1. HfTiGeSi3 (C2), (100) surface, 4.3 Å film: PBEsol E_vac − EF 4.16 eV
2. Hf2S3O (P21), (001) surface, 6.6 Å film: PBE VBM depth below vacuum 5.91 eV
3. trigonal GaAl2As3 (P3m1), (11-20) face, 6.0 Å film: PBE0@PBE VBM depth below vacuum 6.05 eV
4. orthorhombic SiO2 (Ima2), N-on-O substitution (site 3 of 3), 12.5% N: PBEsol lattice constant a 10.08 Å, b-axis length 8.536 Å, lattice parameter c 5.115 Å, average distance from the dopant site to its 2 nearest neighbors 1.701 Å, volume change per atom 1.515 %
5. LaRu2P2 (I4/mmm), (101) surface, 3.8 Å film: r2SCAN E_vac − EF 4.36 eV
6. beta-GaSe (P6_3/mmc), atomically thin sheet, 2 layers: HSE06@PBE VBM depth below vacuum 5.90 eV [experiment: GaSe (phase not stated): ionisation energy 5.4 eV]
7. GeBiSbTe4 (R3m), sheet, 1 layer: rVV10 cleavage energy 0.45 J/m^2
8. cubic PbGe (F-43m): PET-OMAD-S (machine-learned potential) mean atomic volume 31.6 Å3/atom
9. InSb-I, (110) face, 11.7 Å film: revPBE calculated bandgap energy 0.64 eV [experiment: bulk InSb (zincblende, F-43m): band gap 0.17 eV (300 K)]
10. cubic Au4Al5Ga3 (P-43m): SevenNet-l3i5 (machine-learned potential) formation energy -0.36 eV/atom
11. tetragonal WGeSi (I4mm), Cu-on-Si substitution, 1 in 9: PBEsol lattice constant a 3.248 Å, lattice parameter c 8.063 Å, average distance from the dopant site to its 10 nearest neighbors 2.659 Å, volume change per atom 0.060 %
12. tetragonal MgSc2Ga2 (P4/mbm): r2SCAN (remark: doubtful) average DOS within approximately ±0.2 eV of the Fermi level 0.610 states/eV per atom
13. trigonal Ga2AlPAs2 (P3m1): PBEsol conduction-band effective mass 0.09 mₑ
14. tetragonal NbS2 (P4_2/mnm), (001) face, 9.9 Å film: PBE average DOS within approximately ±0.2 eV of the Fermi level 0.419 states/eV per atom
15. orthorhombic Mo3ReS8 (Pmm2): r²SCAN+rVV10 average DOS within approximately ±0.4 eV of the Fermi level 0.229 states/eV per atom
16. rhombohedral PdFe (R-3m): PBEsol average DOS within approximately ±0.2 eV of the Fermi level 0.945 states/eV per atom, average band velocity magnitude at EF 3.589 10⁵ m/s, spin polarisation near the Fermi level -70.49 %, maximum local spin moment 3.006 Bohr magnetons [experiment: PdFe (CuAuI type, P4/mmm): ordered moment 2.85 μB (for Fe)]
17. rhombohedral Cd4S2SeTe (R3m), neutral Cd monovacancy (next to 1 S and 3 Se), 32-atom cell: WC total spin moment per cell 0.031 Bohr magnetons, maximum local spin moment 0.046 Bohr magnetons
18. monoclinic ZrO2 (P2_1/c), (001) face, 5.3 Å film: PBE calculated bandgap energy 3.90 eV [experiment: bulk ZrO2 (P21/c): band gap 5.5 eV]
19. fcc Ba, (111) face, 3.6 Å film: LDA calculated bandgap energy 0.00 eV [experiment: bulk Ba (bcc, Im-3m): band gap 0 eV (a metal, no gap)]
20. hexagonal KMo2AgC2 (P-6m2): PBEsol formation energy 0.52 eV/atom
21. monoclinic In3PAsSb (Cm), (010) face, 8.9 Å film: SCAN CBM depth below vacuum 3.91 eV
22. trigonal InGa5PAs5 (P3m1): PBEsol calculated ε(lowest unoccupied) − ε(highest occupied) 0.049 eV
23. rock salt CaS (Fm-3m): PBE VRH shear modulus G 39.18 GPa, isotropic Young's modulus in the Voigt–Reuss–Hill (VRH) scheme 95.69 GPa, single-crystal elastic constant C11 123.5 GPa, single-crystal elastic constant C12 24.02 GPa, single-crystal elastic constant C44 33.38 GPa, VRH Poisson's ratio 0.221
24. rhombohedral B2NP (R3m), (11-20) face, 7.2 Å film: PET-OMAD-S (machine-learned potential) surface energy σ 0.81 J/m^2
25. wurtzite ZnS (P63mc), (10-10) surface, 16.7 Å film: PBEsol CBM depth below vacuum 4.00 eV [experiment: ZnS (phase not stated): electron affinity 4 eV]
26. monoclinic Hg4Zn2Se3Te3 (Pm): PBE (remark: doubtful: it includes the strain energy of another functional's geometry) formation energy -0.30 eV/atom
27. Ta6O (C2/m): PBEsol average DOS within approximately ±0.4 eV of the Fermi level 0.550 states/eV per atom
28. orthorhombic LiC (Immm), (100) face, 7.3 Å film: LDA VBM depth below vacuum 6.19 eV
29. orthorhombic Ti2TaNbAl12 (Pmmm), neutral Al monovacancy (site 1 of 6), 32-atom cell, from the pure elements: r2SCAN ΔEf 2.57 eV
30. trigonal ZrSnS4 (P3m1), Sb-on-S substitution (site 3 of 4), 2.78% Sb: PBE+D3(BJ) (remark: doubtful: the moment doesn't fit the electron count, so bands are partly filled on this k-mesh) total spin moment per cell 0.556 Bohr magnetons, maximum local spin moment 0.122 Bohr magnetons
31. B2 CoFe, (110) face, 4.0 Å film: PBE magnetization M 2.27 μB per atom
32. WVS4 (Amm2), neutral V-on-W antisite, under -3% of biaxial strain in the (10-10) plane, 24-atom cell, from the pure elements: PBE+D3(BJ) ΔEf -0.09 eV